Computed values

MgZn5SSe5 (Pm, no. 6) was studied in DFT (LDA) (remark: doubtful: it includes the strain energy of another functional's geometry), where its enthalpy of formation equals -0.8 eV atom⁻¹. InGa2Al2P5 (Cm, no. 8) was studied in DFT-r2SCAN (remark: without LO-TO splitting), where its highest optical phonon frequency at Γ equals 440 cm^-1. Within DFT-HSE06, La2Pt2O3N (Fmmm) is found to have an enthalpy of formation of -1.5 eV atom⁻¹. Within PET-OMat-S (machine-learned potential), Hf2NiSn3 (R-3m) (on the lattice of Hf2NiAl3) (remark: without LO-TO splitting) is found to have a highest optical phonon frequency at Γ of 396 cm^-1. Rb3YBr6 (R-3, no. 148) was studied in LAK, where its calculated lowest direct band-gap energy E_dir equals 4.941 eV. Within DFT (LDA), LiScSSe (Cc, no. 9) (remark: doubtful: it includes the strain energy of another functional's geometry) is found to have an enthalpy of formation of -1.5 eV atom⁻¹. Within DFT-PBEsol, Mg4HfGeO8 (F-43m, no. 216) is found to have a Poisson's ratio (Hill) of 0.297, a longitudinal sound speed in the polycrystalline material of 6.938 km/s, a speed of sound (shear waves, polycrystal) of 3.728 km/s and a Debye temperature from elastic constants of 560.8 K. Within rev-vdW-DF2, Ta4Rh (I4/m, no. 87) is found to have an enthalpy of formation of -0.2 eV atom⁻¹. Within PET-MAD-S 1.6 (machine-learned potential), Sn5Si (P-62m, no. 189) is found to have an enthalpy of formation of 0.4 eV atom⁻¹. Within OFR2, HfZn (P4/mmm, no. 123) is found to have an average volume per atom of 17 Å³ per atom. TaCu2 (Fmmm, no. 69) was studied in PET-OMat-S (machine-learned potential), where its enthalpy of formation equals 0.1 eV atom⁻¹. palmierite-type Sr3V2O8 (biaxial ε_∥ = +3%, (10-10) plane) was studied in DFT-PBEsol, where its average volume per atom equals 14 Å³ per atom. Experiment gives unstrained Sr3V2O8 (R-3m) a volume of 14.10 Å³/atom (diffraction). Ta2VC (P63/mmc) was studied in DFT-PBEsol (remark: without LO-TO splitting), where its highest optical phonon frequency at Γ equals 672 cm^-1. LaYPt2 (Amm2, no. 38) (biaxial ε_∥ = +0.8%, (001) plane) was studied in DFT-HSE06 (remark: without LO-TO splitting), where its highest optical phonon frequency at Γ equals 153 cm^-1. Zr2InC (Cm, no. 8) was studied in optPBE-vdW, where its calculated energy gap equals 0.0 eV. Within DFT-PBEsol, KTlSeS (Ima2, no. 46) (+2.25% strain along [010], no Poisson relaxation) (remark: doubtful) is found to have a low-frequency dielectric constant of 13.